{"formula": "Ge10SiC", "sg": "#8", "case": "under 1 GPa", "xc": "r2SCAN", "volume [Å³/atom]": 20.3}
{"formula": "C16H4Cl4N4", "sg": "#2", "case": "under 1.5 GPa", "xc": "rVV10", "volume [Å³/atom]": 11.5, "measured": "C16H4Cl4N4 (P-1) at ambient pressure: volume = 12.89 Å³/atom (296 K, diffraction)"}
{"formula": "ZnNi2IrSc4", "sg": "#166", "case": "-0.5% [1-100] uniaxial strain", "xc": "r2SCAN", "volume [Å³/atom]": 16.6}
{"formula": "K2FeRuO6", "sg": "R3m", "case": "-1.5% uniaxial strain along [0001]", "xc": "r2SCAN", "volume [Å³/atom]": 13.4}
{"formula": "Al2Co3Ti3", "sg": "#155", "xc": "N12", "volume [Å³/atom]": 13.1}
{"formula": "CuIrC4", "sg": "#65", "xc": "vdW-DF", "volume [Å³/atom]": 11.7}
{"formula": "lithium permanganate", "sg": "#63", "xc": "BLYP", "volume [Å³/atom]": 13.4, "measured": "volume = 12.27 Å³/atom (diffraction)"}
{"formula": "BiCu6SbSe8", "sg": "#38", "xc": "PBEsol", "volume [Å³/atom]": 22.7}
{"formula": "GaPtMg", "sg": "#189", "xc": "r2SCAN", "volume [Å³/atom]": 16.8}
{"formula": "germanium tetrafluoride", "sg": "#217", "case": "under 1 GPa", "xc": "r2SCAN+D3(BJ)", "remark": "doubtful: two programs disagree under rev-vdW-DF2", "volume [Å³/atom]": 13.8, "measured": "GeF4 (I-43m) at ambient pressure: volume = 16.50 Å³/atom (diffraction)"}
{"formula": "BiLa2Te", "sg": "#70", "xc": "r2SCAN", "volume [Å³/atom]": 35.6}
{"formula": "CuAl2PSe2", "sg": "I-4m2", "xc": "SevenNet-0 (machine-learned potential)", "volume [Å³/atom]": 21.7}
{"formula": "HfSc5Ru8In2", "sg": "P2/m", "xc": "MACE-MPA-0 (machine-learned potential)", "volume [Å³/atom]": 16.7}
{"formula": "CuAg3Mo2Te8", "sg": "F222", "case": "-1% biaxial strain in the (010) plane", "xc": "rev-vdW-DF2", "volume [Å³/atom]": 30.1}
{"formula": "C28H22O2S4", "sg": "#14", "case": "under 2 GPa", "xc": "r2SCAN+rVV10", "volume [Å³/atom]": 9.4, "measured": "C28H22O2S4 (P21/c) at ambient pressure: volume = 10.96 Å³/atom (173 K, diffraction)"}
{"formula": "AlAu3SbP", "sg": "#11", "xc": "PET-MAD-S 1.6 (machine-learned potential)", "volume [Å³/atom]": 19.3}
{"formula": "PdRuF6", "sg": "R-3", "xc": "SevenNet-0 (machine-learned potential)", "volume [Å³/atom]": 14.2}
{"formula": "holmium monoselenide", "sg": "#139", "case": "+2% [100] uniaxial strain", "xc": "GAM", "volume [Å³/atom]": 28.9, "measured": "unstrained HoSe (Fm-3m): volume = 22.91 Å³/atom (diffraction)"}
{"formula": "ordered Cd0.5Zn0.5S0.5Se0.5", "sg": "#186", "xc": "WC", "volume [Å³/atom]": 23.6}
{"formula": "KNbO3", "sg": "Pm-3m", "case": "+1% uniaxial strain along [001]", "xc": "r2SCAN", "volume [Å³/atom]": 12.9, "measured": "unstrained KNbO3 (P4mm): volume = 12.98 Å³/atom (diffraction)"}
{"formula": "Ga4CdP4S", "sg": "#160", "case": "(10-10) plane strained biaxially by +1.5%", "xc": "r2SCAN", "volume [Å³/atom]": 21.5}
{"formula": "HfRb2Cl4Br2", "sg": "#12", "xc": "HSE06", "volume [Å³/atom]": 32.6}
{"formula": "AlAu2BSe4", "sg": "#82", "xc": "vdW-DF2", "volume [Å³/atom]": 24.6}
{"formula": "BiGaS", "sg": "#12", "xc": "HSE06+D3", "volume [Å³/atom]": 27.8}
{"formula": "Ti2Fe2Rh2GaAl", "sg": "P-4m2", "xc": "HSE06", "volume [Å³/atom]": 12.9}
{"formula": "RuZrTi2N4", "sg": "#187", "xc": "r2SCAN", "volume [Å³/atom]": 10.5}
{"formula": "diiron carbide", "sg": "#140", "case": "under 8 GPa", "xc": "PBEsol", "volume [Å³/atom]": 8.2}
{"formula": "Cr3Ti3C4", "sg": "#156", "xc": "PET-OMat-S (machine-learned potential)", "volume [Å³/atom]": 11.0}
{"formula": "Al3Rh4Mg", "sg": "#65", "case": "(001) plane strained biaxially by +1%", "xc": "PBEsol", "volume [Å³/atom]": 13.6}
{"formula": "CrMnF5", "sg": "#15", "xc": "PBEsol", "volume [Å³/atom]": 12.7, "measured": "volume = 12.86 Å³/atom (diffraction)"}
{"formula": "ordered Ba0.5Ca0.5Cu4P2", "sg": "#12", "case": "(100) plane strained biaxially by -0.75%", "xc": "PBEsol", "volume [Å³/atom]": 15.6}
{"formula": "GaSiTe3", "sg": "#12", "xc": "r2SCAN+D3(BJ)", "volume [Å³/atom]": 29.3}